DFT results

1. B2Fe3Ni (space group Fmm2): PET-OMat-S (machine-learned potential) volume 9.0 Å³/atom
2. Ni2Si (space group Fm-3m): DFT (PBE) volume 12.5 Å³/atom; vs expt.: Ni2Si (P63/mmc): volume 10.51 Å³/atom (diffraction)